First-principles data

Fe3MgSn2 in P6/mmm was studied in HSE, where its theoretical energy gap equals 0.00 eV.
SrAl2C2 in P-3m1 was studied in PET-OMAD-S (machine-learned potential), where its lowest optical-branch frequency at the BZ center (negative for an imaginary mode) equals 142.3 cm⁻¹.
Within N12, KLiO in Cmce (+2.25% shear strain between [100] and [010]) is found to have a theoretical energy gap of 2.72 eV.
Sc2MnFeAu8 in I4/mmm was studied in r²SCAN, where its cell volume per atom equals 17.4 Å³ per atom.
BaSr2CaSe4 in Cmmm (+0.75% biaxial strain in the (010) plane) was studied in TPSSh, where its theoretical energy gap equals 2.75 eV.
K2RbIrH6 in Fm-3m was studied in PET-OMAD-S+D3(BJ) (machine-learned potential), where its cell volume per atom equals 14.3 Å³ per atom.
TiMoPt2Al4 in Pmmm was studied in PET-OMAD-S (machine-learned potential), where its Hill-averaged shear modulus GH equals 62.66 GPa, its E_Hill equals 166.9 GPa, its VRH Poisson's ratio equals 0.332, its longitudinal sound velocity vl (polycrystalline) equals 5.245 km s⁻¹, its polycrystalline transverse sound velocity equals 2.629 km s⁻¹ and its θD^el equals 358.4 K.
VCr2Co6Al3 in Immm was studied in r²SCAN+rVV10, where its magnetic moment per atom equals 0.67 μB/atom.
Within r²SCAN+D3(BJ), P4Se4Br3Cl in Cm is found to have a formation enthalpy of -0.22 eV/atom.
Within HSE, Rb2Na2Mg3ZnAs4 in Fmm2 is found to have a cell volume per atom of 26.7 Å³ per atom.
L12 PtPd3 in Pm-3m (-1% biaxial strain in the (001) plane) was studied in HSE, where its theoretical energy gap equals 0.00 eV.
Within HSEsol, Mn6Bi3Se2S in C2/m (remark: not the ground state) is found to have a cell volume per atom of 21.7 Å³ per atom.
Within r²SCAN, ordered ScSi0.5Ge0.5 in Amm2 (+2.25% shear strain between [010] and [001]) is found to have an electronic density of states near the Fermi level (within about 0.2 eV) of 0.471 states/eV per atom, a mean magnitude of the group velocity on the Fermi surface of 4.704 10⁵ m/s, an E(ε) − E(0) of 1.888 meV atom⁻¹ and a tangential stress of 1.438 GPa.
AlN in F-43m (+0.75% uniaxial strain along [111]) was studied in SOGGA, where its cell volume per atom equals 10.5 Å³ per atom. Experiment gives unstrained AlN (P63mc) a volume of 10.43 Å³/atom (diffraction).
Within r²SCAN+rVV10, ordered Hf0.5Zr0.5S2 in P2/m (-1% uniaxial strain along [010]) is found to have a cell volume per atom of 22.7 Å³ per atom.
Within HSE, CoNi2Al3 in P-3m1 is found to have a formation enthalpy of -0.57 eV/atom.